DFT results

1. Sr2OBr2 in Ibam: DFT-PBEsol bulk modulus 35 GPa
2. BN in Fmm2, -2% biaxial strain in the (010) plane: DFT-r2SCAN calculated smallest direct gap 5.365 eV; vs measured: BN (hexagonal (layered), P63/mmc): smallest direct gap = 6.42 eV (film, 300 K, photocurrent excitation spectroscopy)
3. NaSbSe2 in R-3m, +0.75% (11-20) biaxial strain: DFT-HSE06 lattice constant c 21.32 Å, density 4.816 g/cm³, mean distance to the nearest neighbour 2.923 Å, shortest distance from Na to its first shell of neighbours 3.049 Å, longest distance from Na to its first shell of neighbours 3.073 Å, strain normal to the (11-20) plane -0.400 %; vs measured: unstrained NaSbSe2 (β, NaCl type, high-temperature modification, Fm-3m): density = 4.68 g/cm³ (directly measured, not X-ray density)
4. W5Ru in Cmmm: v2-sregTM calculated band gap 0.00 eV
5. VTi3C2N2 in P4/mmm: DFT-r2SCAN volume 9.5 Å³/atom
6. ordered Si0.5Ge0.1Sn0.4 in I-4m2, under 2 GPa: DFT-PBEsol volume 25.0 Å³/atom
7. ordered Ba0.75Ca0.25Si2 in R32: HISS calculated band gap 0.32 eV
8. PtCu2Al4 in Cmmm: DFT-PBEsol phonon-limited resistivity at 300 K 9.0 μΩ cm
9. NbRe4 in I4/mmm: DFT (LDA) (remark: doubtful: it includes the strain energy of another functional's geometry) formation energy 0.14 eV/atom
10. Sc6CoIr3Sn2 in I4mm: DFT-r2SCAN net magnetic moment 0.06 μB/atom
11. beta-MoB in Cmcm, -1.6% biaxial strain in the (001) plane: DFT-r2SCAN lattice constant a 3.096 Å, lattice constant b 8.361 Å, lattice constant c 3.119 Å, density 8.786 g/cm³, mean distance to the nearest neighbour 2.082 Å, shortest distance from B to its first shell of neighbours 1.857 Å; vs measured: MoB (Cmcm): a = 3.142, b = 8.496, c = 3.072 Å (on the paper's own axes); unstrained MoB (β, Cmcm): density = 8.4 g/cm³
12. K5H4Br in Immm: DFT-r2SCAN density 1.765 g/cm³, mean distance to the nearest neighbour 2.847 Å, lattice constant a 4.127 Å, lattice constant b 6.111 Å, lattice constant c 20.85 Å, mean distance from the Br site to its 6 nearest neighbours 3.152 Å
13. nitrogen dioxide (NO2) in P-1, under 2 GPa: HSE06+BSE binding energy of the lowest direct exciton 3.469 eV
14. Zr2RuZn in P4/mmm, at the lattice parameters of Ti2RuZn: DFT-PBEsol phonon-limited resistivity at 300 K 16.5 μΩ cm
15. RhCu2Zn4 in I4/mmm: DFT-PBEsol elastic constant C33 172.2 GPa, elastic constant C44 86.91 GPa, Poisson's ratio (Hill average) 0.303, longitudinal speed of sound in a polycrystal 5.078 km/s, transverse speed of sound in a polycrystal 2.697 km/s, elastic Debye temperature 372.2 K
16. TaMoSi4C6 in P3m1: MACE-MPA-0 (machine-learned potential) lowest optical phonon at the zone centre (negative if imaginary) 62.81 cm⁻¹
17. Na3Eu2BiS6 in C2/m: DFT-PBEsol mean distance from Eu to its 6 nearest neighbours 2.784 Å, mean distance from Bi to its 6 nearest neighbours 2.798 Å
18. ruthenium sesquisilicide (Ru2Si3) in P-3m1: DFT-PBEsol density of states within about 0.2 eV of the Fermi level 0.519 states/eV per atom, Drude plasma energy (mean over directions) 5.717 eV, Drude plasma energy (in the basal plane) 5.947 eV, Drude plasma energy (along c) 5.228 eV, resistivity times mean free path, ρλ (mean over directions) 9.252 10⁻¹⁶ Ω m², resistivity times mean free path, ρλ (in the basal plane) 8.656 10⁻¹⁶ Ω m²
19. ordered K2PbSTe0.5Se0.5 in Pm: PET-OMAD-S (machine-learned potential) shear modulus (Hill average) 5.51 GPa, Young's modulus (Hill average) 14.34 GPa, highest zone-centre vibration of the computed cell 283.1 cm⁻¹, Poisson's ratio (Hill average) 0.300, longitudinal speed of sound in a polycrystal 2.261 km/s, transverse speed of sound in a polycrystal 1.208 km/s
20. Mg6Si2N in Fm-3m: PET-OMAD-S (machine-learned potential) volume 16.8 Å³/atom
21. VWRhPt in Pmmm: DFT-PBEsol Poisson's ratio (Hill average) 0.266, longitudinal speed of sound in a polycrystal 5.745 km/s, transverse speed of sound in a polycrystal 3.245 km/s, elastic Debye temperature 445.0 K
22. ZrRhPtIn in I-4m2: vdW-DF-cx (remark: doubtful: it includes the strain energy of another functional's geometry) formation energy -0.77 eV/atom
23. 2H-copper aluminum oxide, +1.6% (10-10) biaxial strain: HSEsol calculated smallest direct gap 3.862 eV, energy relative to the unstrained cell 7.778 meV/atom, mean in-plane stress, positive in tension 7.757 GPa
24. SrSe3 in Pc: DFT-r2SCAN (remark: doubtful) mean electronic relative permittivity 7.302, long-wavelength refractive index (mean over directions) 2.702
25. ordered RbLiSe0.5Te0.5 in P4mm: DFT-HSE06 (remark: doubtful: it includes the strain energy of another functional's geometry) formation energy -1.23 eV/atom
26. ordered Zn0.5Cd0.25Hg0.25S0.75Se0.25 in Pm: DFT-HSE06 mean distance from Cd to its 4 nearest neighbours 2.556 Å, mean distance from Zn to its 4 nearest neighbours 2.396 Å
27. L12 VRh3: DFT-PBEsol density 11.28 g/cm³, mean distance to the nearest neighbour 2.655 Å, lattice constant a 3.755 Å, mean distance from the Rh site to its 12 nearest neighbours 2.655 Å; vs measured: a = 3.795 Å (L1_2)
28. Al4AuCu in I422: EAM (force field) elastic constant C11 78.68 GPa, elastic constant C12 89.19 GPa, elastic constant C13 65.80 GPa, elastic constant C33 98.17 GPa, elastic constant C44 -17.75 GPa
29. Cs2LiAlCl6 in Fm-3m, at the lattice parameters of Cs2LiScCl6: GW (G0W0@HSE06) calculated band gap 7.00 eV
30. ordered Hf0.5Zr1.5Pt in P4mm: DFT-PBEsol volume 19.2 Å³/atom
31. MnPtAg in I4mm: DFT-PBEsol density of states within about 0.2 eV of the Fermi level 0.502 states/eV per atom, mean Fermi velocity 4.569 10⁵ m/s, spin polarisation near the Fermi level -21.00 %, largest spin moment on one atom 3.735 μB
32. SnGe3 in P-4m2: DFT-HSE06 calculated band gap 0.00 eV